Formula	Space group	Case	Theory	Result	lab value
Mg2EuSb2	P-3m1	-	r2SCAN meta-GGA	largest atomic moment 6.93 μB; magnetisation 0.00 T; lead of parallel spins over the best other order -1 meV per magnetic atom	saturation moment per atom 1.4 μB (trigonal CaAl2Si2-type, single crystal, in a saturating field, 1.8 K, isothermal magnetization up to 5.5 T)
Mo5Cr3Li4O16	Cm	-	r2SCAN+U	net moment 0.57 μB per atom	-
Ba2AgO2Cl	R-3m	-	r2SCAN meta-GGA	electronic permittivity by r2SCAN 3.53	-
Fe3ReNb3	P6/mmm	-	r2SCAN meta-GGA	energy of formation -0.04 eV per atom	-
Cs2HfCl6	Fm-3m	-	DD-r2SCANH with spin-orbit coupling	excess of the least direct gap over the band gap by DD-r2SCANH 0.00 eV	-
K2HgSnSe4	I-42m	-	HSE06 hybrid DFT	computed band gap 2.43 eV	K2HgSnSe4 (tetragonal): band gap 2.01 eV
InYRa2O5	Ima2	-	GGA-PBEsol	density 7.42 g/cm³	-
Ta2Hf4O13	P1	-	HSE06 hybrid DFT	energy of formation -3.36 eV per atom	-
strontium metaniobate	Pmm2	element: Li	the filling of voids (a learned potential's choice of filling)	Li atoms taken up per formula unit 1	-
Lu2PbTe4	C2/m	-	HSE06 hybrid DFT	computed least direct gap 1.98 eV	-
PdMnAs	Pnma	-	r2SCAN with spin-orbit coupling in second variation	anisotropy constant K in r2SCAN 0.26 MJ/m³; anisotropy energy per magnetic atom in r2SCAN 0.078 meV; orbital moment of the most magnetic atom in r2SCAN 0.003 μB	-
copper iron disulfide	Cm	-	r2SCAN meta-GGA	largest atomic moment 3.36 μB; magnetisation 0.00 T; lead of parallel spins over the best other order -312 meV per magnetic atom	CuFeS2 (I-42d): ordered moment 3.85 μB (for Fe)
FeMn2O6	P2_1/c	-	r2SCAN+U	largest atomic moment 3.29 μB; magnetisation 0.00 T; lead of parallel spins over the best other order -29 meV per magnetic atom	-
Ru2ThB2	Fddd	-	GGA-PBEsol	volume 14.6 Å³ per atom	-
FeSbO3	P2/c	-	r2SCAN meta-GGA	volume 15.5 Å³ per atom	-
Tl2PdBr6	Fm-3m	-	r2SCAN+rVV10	net moment 0.00 μB per atom	-
KAgAu2Se2	C2/c	-	HSE06 hybrid DFT	computed band gap 2.17 eV	-
GaCoFe2	P4/mmm	-	r2SCAN meta-GGA	density 8.17 g/cm³; cohesive energy 4.29 eV/atom; states at Fermi level 0.491 per eV per atom	-
CsAs4O6Cl	P6/mmm	-	r2SCAN+rVV10	density 4.16 g/cm³; energy above competing phases -21 meV/atom; cohesive energy 4.11 eV/atom	-
MoO2-type technetium(IV) oxide	-	-	r2SCAN+rVV10	volume 10.7 Å³ per atom	-
Li3B2Cl9	P2_1	-	r2SCAN meta-GGA	energy of formation -1.50 eV per atom	-
WFeHg2O6	C2/m	-	r2SCAN+U	energy of formation -1.33 eV per atom	-
TaLiS3	Cmcm	-	r2SCAN meta-GGA	computed band gap 0.12 eV	-
brannerite-type cobalt(II) metavanadate	-	double counting: following, kelvin: 600	PBEsol+DMFT at 600 K, paramagnetic	gap of the paramagnet by DMFT 2.0 eV; paramagnet's largest lasting local moment along one axis by DMFT 2.8 μB; largest instantaneous local moment along one axis by DMFT 2.85 μB	-